Simulation summary

Ge7C (space group Amm2, orthorhombic) by PET-MAD-S 1.6 (machine-learned potential) (remark: without LO-TO splitting) → top zone-centre optical mode 547 cm-1
Pb2CdS3 (space group P-3m1) by PET-MAD-S 1.6 (machine-learned potential) (remark: without LO-TO splitting) → top zone-centre optical mode 261 cm-1
SnSi5 (space group P3m1), -2.4% biaxial strain in the (0001) plane by r2SCAN (remark: without LO-TO splitting) → top zone-centre optical mode 498 cm-1
h-BN (space group P63/mmc) by optB88-vdW (remark: without LO-TO splitting) → top zone-centre optical mode 1353 cm-1; vs experiment: highest zone-centre phonon 1367 cm⁻¹ (hexagonal, AA' stacking, infrared spectroscopy)
Ge3Si3N8 (space group P-6, hexagonal) by PBEsol (remark: without LO-TO splitting) → top zone-centre optical mode 977 cm-1
AlGaInP3 (space group P3m1, trigonal) by PBEsol (remark: without LO-TO splitting) → top zone-centre optical mode 435 cm-1
Al4PAs3 (space group R3m, rhombohedral), +3% (0001) biaxial strain by PBEsol (remark: without LO-TO splitting) → top zone-centre optical mode 422 cm-1
Pd2NiSi6 (space group P-3m1) by PET-OMat-S (machine-learned potential) (remark: doubtful: it relaxed to a cell whose proportions differ from the given one's by over 8%; without LO-TO splitting) → top zone-centre optical mode 326 cm-1
AlGa5PAs5 (space group Pm, monoclinic) by PET-OMat-S (machine-learned potential) (remark: without LO-TO splitting) → top zone-centre optical mode 391 cm-1
Au2Pb (space group Fd-3m), +2.4% biaxial strain in the (110) plane by EAM (force field) (remark: without LO-TO splitting) → top zone-centre optical mode 125 cm-1
Cu2Sc (space group I4/mmm, tetragonal), +1.6% (001) biaxial strain by LDA (remark: without LO-TO splitting) → top zone-centre optical mode 273 cm-1
CsNaNb2O6 (space group P4/mmm) by PBEsol (remark: without LO-TO splitting) → top zone-centre optical mode 796 cm-1
ZnSiN2 (space group R3m, rhombohedral) by AM05 (remark: without LO-TO splitting) → top zone-centre optical mode 1005 cm-1
NbYO4 (space group Cmmm, orthorhombic) by MACE-MPA-0 (machine-learned potential) (remark: without LO-TO splitting) → top zone-centre optical mode 742 cm-1; vs experiment: NbYO4 (M fergusonite (monoclinic), C2/c): highest zone-centre phonon 815 cm⁻¹ (powder, Raman-active modes only, Raman spectroscopy)
Tl3ClBr2 (space group P-6m2, hexagonal) by PBEsol (remark: without LO-TO splitting) → top zone-centre optical mode 143 cm-1
YAl2Si2 (space group P-3m1), at 8 GPa by optB88-vdW (remark: without LO-TO splitting) → top zone-centre optical mode 416 cm-1
Sn2Mo (space group P6222, hexagonal) by r2SCAN (remark: without LO-TO splitting) → top zone-centre optical mode 214 cm-1
WC-type VN by optB88-vdW (remark: without LO-TO splitting) → top zone-centre optical mode 579 cm-1
vacancy-ordered double perovskite ZrCs2I6 by PBEsol (remark: without LO-TO splitting) → top zone-centre optical mode 180 cm-1
ScGaN2 (space group R-3m) by PBE (remark: without LO-TO splitting) → top zone-centre optical mode 620 cm-1
GaBN2 (space group P3m1, trigonal) by PET-OMAD-S (machine-learned potential) (remark: without LO-TO splitting) → top zone-centre optical mode 1026 cm-1
B1 LaS by PBEsol (remark: without LO-TO splitting) → top zone-centre optical mode 268 cm-1
wurtzite CdSe (space group P63mc, hexagonal), -1.2% (0001) biaxial strain by bond-order (force field) (remark: without LO-TO splitting) → top zone-centre optical mode 233 cm-1
Ba2ZrSnO6 (space group P4/mmm) by rigid-ion Morse (force field) (remark: without LO-TO splitting) → top zone-centre optical mode 839 cm-1
HfTiGe2Si2 (space group C2, monoclinic) by PET-OMAD-S (machine-learned potential) (remark: without LO-TO splitting) → top zone-centre optical mode 357 cm-1
ReO3-type MoO3 (space group Pm-3m, cubic), cell parameters taken from ReO3 by PET-OMAD-S (machine-learned potential) (remark: without LO-TO splitting) → top zone-centre optical mode 592 cm-1; vs experiment: unstrained MoO3 (orthorhombic alpha, Pnma): highest zone-centre phonon 996 cm⁻¹ (300 K, micro-Raman)
InS (space group P-6m2, hexagonal) by PBE+D3(BJ) (remark: without LO-TO splitting) → top zone-centre optical mode 289 cm-1; vs experiment: InS (Pnnm): highest zone-centre phonon 317.6 cm⁻¹ (single crystal, 300 K, Raman scattering)
Cu3Hf (space group P63/mmc, hexagonal) by PET-OMat-S (machine-learned potential) (remark: without LO-TO splitting) → top zone-centre optical mode 207 cm-1
TeCrO6 (space group Pm, monoclinic) by PET-OMAD-S+D3(BJ) (machine-learned potential) (remark: without LO-TO splitting) → top zone-centre optical mode 1049 cm-1
Al3ScC3 (space group P63/mmc, hexagonal), +0.75% (0001) biaxial strain by PET-OMAD-S (machine-learned potential) (remark: without LO-TO splitting) → top zone-centre optical mode 779 cm-1
Ru2FeV (space group Fm-3m) by PBEsol (remark: without LO-TO splitting) → top zone-centre optical mode 232 cm-1
AgAl3 (space group P4/mmm) by PBE (remark: without LO-TO splitting) → top zone-centre optical mode 281 cm-1